Simulation summary

We ran PBE on C54 TiSi2 (remark: doubtful: it includes the strain energy of another functional's geometry) and found that its ΔEf is -0.5 eV/atom. When it is measured, the formation enthalpy is -42.9 kcal/mol (orthorhombic).
We ran BLYP on a 2D sheet of SnHfO3 in R-3 (number of layers: 1) (remark: doubtful: it includes the strain energy of another functional's geometry) and found that its ΔEf is -2.7 eV/atom.
We ran PET-OMat-S (machine-learned potential) on CaPd2P2 in I4/mmm and found that its ΔEf is -0.9 eV/atom.
We ran PBEsol on Cs2SnBr3I3 in Fmm2 and found that its ΔEf is -1.3 eV/atom.
When PtAl2 in I4/mcm is calculated with PBE, the ΔEf is -0.7 eV/atom. As measured, PtAl2 (Fm-3m) has a formation enthalpy of -252 kJ/mol (quoted from the de Boer and Pretorius compilations).
When Sb4Te5Se in Pm is calculated with PET-OMAD-S+D3(BJ) (machine-learned potential), the ΔEf is -0.1 eV/atom.
When Si7Ge2C2Sn3 in Cm is calculated with PBE, the ΔEf is 0.3 eV/atom.
We ran PW91 on CaMn2Se4 in Fd-3m (remark: not the ground state; doubtful: it includes the strain energy of another functional's geometry) and found that its ΔEf is -0.7 eV/atom.